First-principles data

According to DFT-PBEsol, a (101)-oriented surface of tetragonal NbYO4 (No. 88) (film thickness 9.3 Å) (remark: doubtful: the cells may differ in a second way, such as a distortion that only some of them made, so their differences needn't come from the stated change) has a theoretical Eg^dir of 3.616 eV. Measurements on bulk NbYO4 (monoclinic fergusonite, C2/c) find a band gap of 4.55 eV (powder, UV-vis diffuse reflectance).

At the HISS+SOC level, a (110)-oriented surface of tetragonal BiAlNi2Ti2 (No. 122) (film thickness 10.3 Å) shows a theoretical Eg^dir of 0.488 eV.

According to HSE12s, a (100)-oriented surface of orthorhombic Al2BP3 (No. 44) (film thickness 5.4 Å) has a theoretical Eg^dir of 0.977 eV.

According to HSE06+D3(BJ), rhombohedral AlInSe3 (No. 160) has a theoretical Eg^dir of 1.614 eV and a harmonic mean of the directional hole effective masses of 0.749 m_0.

At the HISS level, monoclinic CsTeSe3 (No. 14) shows a theoretical Eg^dir of 2.086 eV.

According to DFT-HSE06, rhombohedral ordered Cd0.6Zn0.4Se0.4Te0.6 (No. 160) has a theoretical Eg^dir of 1.197 eV.

At the HSE06@PBE level, stibnite Sb2S3 (Pnma) shows a theoretical Eg^dir of 1.955 eV. Measurements on Sb2S3 (Pnma) find a smallest direct gap of 1.72 eV (single crystal, direct, optical absorption).

According to HSE12, a (001)-oriented surface of tetragonal PdTeI (No. 131) (film thickness 11.2 Å) has a theoretical Eg^dir of 0.709 eV.

At the DFT-PBEsol level, orthorhombic Fr2Te3 (No. 36) shows a theoretical Eg^dir of 0.529 eV.

According to DFT-HSE06, tetragonal TiNaK2OF5 (No. 107) has a theoretical Eg^dir of 6.281 eV.

At the DFT-HSE06 level, monoclinic Cu2ThBa2Se5 (No. 12) shows a theoretical Eg^dir of 1.675 eV.

According to TM, a (11-20)-oriented surface of rhombohedral B2PSb (No. 160) (film thickness 3.5 Å) has a theoretical Eg^dir of 1.327 eV.

At the DFT-HSE06 level, a (010)-oriented surface of orthorhombic BiPbFr (No. 44) (film thickness 7.2 Å) shows a theoretical Eg^dir of 1.335 eV.

According to SOGGA, the (001) surface of Lu2Te3 (Fddd) (6.3 Å film) has a theoretical Eg^dir of 1.085 eV.

According to HISS+SOC, a (11-20)-oriented surface of trigonal GaBaGeH (No. 156) (film thickness 10.8 Å) has a theoretical Eg^dir of 1.317 eV.

At the TASK level, a sheet of GaSF (P3m1) (1 layer) shows a theoretical Eg^dir of 5.133 eV.

At the DFT (LDA) level, the (010) surface of SrAgBiSe3 (P21/m) (6.3 Å film) shows a theoretical Eg^dir of 0.961 eV.

At the DFT (LDA) level, a (100)-oriented surface of tetragonal KHBr2 (No. 140) (film thickness 10.9 Å) shows a theoretical Eg^dir of 4.295 eV.

At the DFT-HSE06 level, tetragonal OsRb2O4 (No. 121) shows a theoretical Eg^dir of 2.720 eV.

According to r2SCAN+D3(BJ)-ATM, a (010)-oriented surface of monoclinic AlGa2AsSe3 (No. 8) (film thickness 3.9 Å) has a theoretical Eg^dir of 2.940 eV.

At the MS-PBEl level, a (010)-oriented surface of orthorhombic HgCdMgS3 (No. 44) (film thickness 8.2 Å) shows a theoretical Eg^dir of 1.810 eV.

According to DFT-HSE06, tetragonal AlPd2Zr2Sb (No. 122) has a theoretical Eg^dir of 0.842 eV.

At the HISS level, rhombohedral Sn2HfSe6 (No. 148) shows a theoretical Eg^dir of 1.544 eV.

At the DFT-r2SCAN level, a (100)-oriented surface of tetragonal ordered In0.8Ga0.2As (No. 119) (film thickness 4.2 Å) shows a theoretical Eg^dir of 1.435 eV. As measured, In0.8Ga0.2As (alloy, zinc blende, F-43m) has a band gap of 0.56 eV (film, 77 K, photoluminescence).

According to HISS+SOC, a (11-20)-oriented surface of trigonal SnGaBaH (No. 156) (film thickness 6.8 Å) (remark: doubtful: the cells may differ in a second way, such as a distortion that only some of them made, so their differences needn't come from the stated change) has a theoretical Eg^dir of 0.793 eV.

At the DFT-HSE06 level, a (11-20)-oriented surface of rhombohedral InBP2 (No. 160) (film thickness 7.3 Å) shows a theoretical Eg^dir of 1.662 eV.

According to HSEsol, a (100)-oriented surface of tetragonal CaRb2Cl2I2 (No. 139) (film thickness 10.6 Å) has a theoretical Eg^dir of 4.751 eV.

According to DFT-HSE06, a (100)-oriented surface of tetragonal V2BiYO8 (No. 119) (film thickness 10.8 Å) has a theoretical Eg^dir of 4.245 eV. In experiments on bulk Bi0.5Y0.5VO4 (alloy, I41/amd), the band gap is 2.7 eV (diffuse reflectance onset).

According to HSEsol, a (10-10)-oriented surface of trigonal ZnCd5Te6 (No. 157) (film thickness 6.8 Å) has a theoretical Eg^dir of 2.520 eV.

At the DFT-HSE06 level, a (11-20)-oriented surface of trigonal SnPbK2As2 (No. 156) (film thickness 6.3 Å) shows a theoretical Eg^dir of 0.944 eV.

According to DFT-HSE06, the (110) surface of Ba2CdAsBi (Cmc21) (4.6 Å film) has a theoretical Eg^dir of 1.204 eV.

According to HSE12s+SOC, a (001)-oriented surface of ullmannite-type BiIrSe (film thickness 12.6 Å) has a theoretical Eg^dir of 0.702 eV.